Computed values

SrGeO3 (Pm-3m); BLYP; isotropic shear modulus 105 GPa; isotropic Young's modulus 253 GPa; isotropic Poisson's ratio 0.201; elastic constant C11 243 GPa; elastic constant C12 90.0 GPa; elastic constant C13 90.0 GPa
Re2C (P63/mmc); rev-vdW-DF2; isotropic shear modulus 270 GPa; isotropic Young's modulus 665 GPa; isotropic Poisson's ratio 0.231; elastic constant C11 736 GPa; elastic constant C12 229 GPa; elastic constant C13 209 GPa
MnSiO3 (P21/c); BEEF-vdW; isotropic shear modulus 39.7 GPa; isotropic Young's modulus 101 GPa; isotropic Poisson's ratio 0.269; elastic constant C11 160 GPa; elastic constant C12 64.0 GPa; elastic constant C13 64.2 GPa
orthorhombic ZnSb; DFT (r2SCAN); isotropic shear modulus 35.1 GPa; isotropic Young's modulus 87.2 GPa; isotropic Poisson's ratio 0.242; elastic constant C11 99.2 GPa; elastic constant C12 33.4 GPa; elastic constant C13 33.8 GPa; vs lab value: shear modulus 30.6 GPa (polycrystal, 295 K, from ultrasonic speeds and density), Young's modulus 80.6 GPa (single crystal, 300 K, Hill average of ultrasonic elastic constants), Poisson's ratio 0.253 (single crystal, 300 K, Hill average of ultrasonic elastic constants)
wulfenite (PbMoO4); optB86b-vdW; isotropic shear modulus 26.8 GPa; isotropic Young's modulus 71.7 GPa; isotropic Poisson's ratio 0.338; elastic constant C11 112 GPa; elastic constant C12 68.8 GPa; elastic constant C13 53.2 GPa; vs lab value: shear modulus 24 GPa, Young's modulus 66 GPa, Poisson's ratio 0.348 (298 K, Hill average from single-crystal elastic constants, ultrasonic pulse), C11 109 GPa (ultrasound velocities), C12 68.3 GPa (experiment of Coquin 1971), C13 52.8 GPa (experiment of Coquin 1971)
CsCl-type TmCd (Pm-3m); DFT (r2SCAN); isotropic shear modulus 32.8 GPa; isotropic Young's modulus 84.4 GPa; isotropic Poisson's ratio 0.289; elastic constant C11 88.7 GPa; elastic constant C12 55.6 GPa; elastic constant C13 55.6 GPa
MnB4 (P21/c); DFT-PBEsol; isotropic shear modulus 249 GPa; isotropic Young's modulus 581 GPa; isotropic Poisson's ratio 0.166; elastic constant C11 550 GPa; elastic constant C12 94.9 GPa; elastic constant C13 113 GPa
AlB2-type CrB2; BEEF-vdW; isotropic shear modulus 191 GPa; isotropic Young's modulus 456 GPa; isotropic Poisson's ratio 0.192; elastic constant C11 597 GPa; elastic constant C12 123 GPa; elastic constant C13 102 GPa; vs lab value: shear modulus 175 GPa (single crystal, 300 K, rectangular parallelepiped resonance), Young's modulus 540 GPa, Poisson's ratio 0.206 (single crystal, 300 K, rectangular parallelepiped resonance), C11 583.7 GPa (single crystal, 300 K, rectangular parallelepiped resonance), C12 117.3 GPa (single crystal, 300 K, rectangular parallelepiped resonance), C13 119.7 GPa (single crystal, 300 K, rectangular parallelepiped resonance)
B1 LiBr; AM05; isotropic shear modulus 16.9 GPa; isotropic Young's modulus 41.3 GPa; isotropic Poisson's ratio 0.225; elastic constant C11 44.0 GPa; elastic constant C12 15.6 GPa; elastic constant C13 15.6 GPa; vs lab value: shear modulus 14.7 GPa (rock salt, 300 K, Hill average of single-crystal elastic constants, ultrasonic pulse), Young's modulus 37.67 GPa (NaCl structure, polycrystal, 298 K, Voigt-Reuss-Hill average of single-crystal constants, from single-crystal elastic constants), Poisson's ratio 0.267 (single crystal, 300 K), C11 39.4 GPa (rocksalt), C12 18.8 GPa (single crystal, 298 K)
half-Heusler GdPdBi; DFT-PBEsol; isotropic shear modulus 40.1 GPa; isotropic Young's modulus 104 GPa; isotropic Poisson's ratio 0.299; elastic constant C11 141 GPa; elastic constant C12 59.0 GPa; elastic constant C13 59.0 GPa; vs lab value: Young's modulus 102 GPa (half-Heusler, polycrystal, spark plasma sintered, PEM)
chrysoberyl (BeAl2O4); DFT (r2SCAN); isotropic shear modulus 165 GPa; isotropic Young's modulus 402 GPa; isotropic Poisson's ratio 0.218; elastic constant C11 449 GPa; elastic constant C13 110 GPa; elastic constant C33 534 GPa; vs lab value: shear modulus 160 GPa (single crystal, aggregate average of measured single-crystal elastic constants), Young's modulus 446 GPa, Poisson's ratio 0.3
CeRu2Si2 (I4/mmm); rVV10; isotropic shear modulus 74.6 GPa; isotropic Young's modulus 190 GPa; isotropic Poisson's ratio 0.275; elastic constant C11 239 GPa; elastic constant C12 128 GPa; elastic constant C13 83.6 GPa; vs lab value: C11 214.5 GPa (tetragonal ThCr2Si2-type, 300 K, elastic constants reported in earlier work), C12 67 GPa (tetragonal ThCr2Si2-type, 300 K, elastic constants reported in earlier work), C13 80.6 GPa (tetragonal ThCr2Si2-type, 300 K, elastic constants reported in earlier work)
PrRu4P12 (Im-3); r²SCAN+D3; isotropic shear modulus 113 GPa; isotropic Young's modulus 282 GPa; isotropic Poisson's ratio 0.240; elastic constant C11 329 GPa; elastic constant C12 106 GPa; elastic constant C13 106 GPa
rock-salt EuSe (Fm-3m); optB86b-vdW; isotropic shear modulus 34.6 GPa; isotropic Young's modulus 83.9 GPa; isotropic Poisson's ratio 0.215; elastic constant C11 134 GPa; elastic constant C12 6.8 GPa; elastic constant C13 6.8 GPa; vs lab value: C11 116 GPa (cubic, 77 K), C12 12 GPa (cubic, 77 K)
RuB2-type OsB2; r²SCAN+D3; isotropic shear modulus 186 GPa; isotropic Young's modulus 470 GPa; isotropic Poisson's ratio 0.264; elastic constant C11 582 GPa; elastic constant C12 184 GPa; elastic constant C13 130 GPa; vs lab value: Young's modulus 410 GPa (polycrystal, nanoindentation)
cubic BaTiO3; optB86b-vdW; isotropic shear modulus 115 GPa; isotropic Young's modulus 282 GPa; isotropic Poisson's ratio 0.230; elastic constant C11 308 GPa; elastic constant C12 108 GPa; elastic constant C13 108 GPa; vs lab value: Young's modulus 120 GPa (cubic, ceramic, above Tc), C11 214 GPa (cubic), C12 140 GPa (cubic); BaTiO3 (tetragonal, P4mm): shear modulus 67 GPa (293 K, polycrystal average from single-crystal data), Poisson's ratio 0.332 (polycrystal, 293 K, isotropic average from single-crystal data)